DFT results

Eu2(CN2)Cl2 (C2/m)
functional: r2SCAN meta-GGA
theoretical minimum direct band gap: 1.14 eV

MgPtTe2Br2 (P-3m1)
functional: HSE06 hybrid DFT
theoretical minimum direct band gap: 1.63 eV

Na2YCuSe3 (P6_3/mmc)
functional: HSE06 hybrid DFT
theoretical minimum direct band gap: 1.66 eV
density: 4.42 g/cm^3
E_hull (compound itself excluded from the hull): -1 meV atom⁻¹

Rb2Sn2IF5 (Cm)
functional: HSE06 hybrid DFT
theoretical minimum direct band gap: 4.46 eV
density: 3.70 g/cm^3
E_hull (compound itself excluded from the hull): 19 meV atom⁻¹

CaCu3Ge4O12 (Im-3)
functional: r2SCAN meta-GGA
theoretical minimum direct band gap: 2.11 eV

LaHf3N5 (Cm)
functional: DFT (PBEsol)
theoretical minimum direct band gap: 0.94 eV

LiFe2O3 (C2/m)
functional: r2SCAN+U
theoretical minimum direct band gap: 1.06 eV

Ruddlesden–Popper Cs2SnI2Cl2 (I4/mmm)
functional: HSEsol
theoretical minimum direct band gap: 1.90 eV
bandgap calculated with spin–orbit coupling (SOC): 1.73 eV
density: 4.07 g/cm^3
E_hull (compound itself excluded from the hull): -6 meV atom⁻¹
lab value: optical gap = 2.62 eV, optical gap = 2.62 eV (powder, diffuse reflectance)

MgZrI4 (P3m1)
functional: r2SCAN meta-GGA
theoretical minimum direct band gap: 1.11 eV

Lu2WO6 (Aea2)
functional: HSE06 hybrid DFT
theoretical minimum direct band gap: 4.11 eV
density: 9.14 g/cm^3
E_hull (compound itself excluded from the hull): 56 meV atom⁻¹

Ba2LaTaO6 (R-3)
functional: HSE06 hybrid DFT
theoretical minimum direct band gap: 5.27 eV

Ca2MnWO6 (P2_1/c)
functional: r2SCAN+rVV10
theoretical minimum direct band gap: 1.30 eV

CoCrO(PO4) (C2/c)
functional: r2SCAN meta-GGA
theoretical minimum direct band gap: 1.70 eV

TlCrCl3 (I4/mcm)
functional: r2SCAN+U
theoretical minimum direct band gap: 0.23 eV

Ra2PI (R-3m)
functional: r2SCAN+rVV10
theoretical minimum direct band gap: 1.46 eV

CH3PBr2 (Cm)
functional: HSE06 hybrid DFT
theoretical minimum direct band gap: 4.16 eV